HSE06@PBE run on beta-bismuth(I) iodide, +1% biaxial strain in the (100) plane finished: computed bandgap energy = 1.0 eV [measured: BiI (C2/m): band gap = 0.14 eV (ARPES on cleaved)]
PW91 run on In3Cu5O4 [Cm] finished: computed bandgap energy = 0.0 eV
r²SCAN run on Tl2BiSbSe4 [C2/m], +2% biaxial strain in the (010) plane, other dimensions held finished: computed bandgap energy = 0.2 eV
GGA-PBE run on BaPbTi2O6 [Imm2] finished: computed bandgap energy = 2.5 eV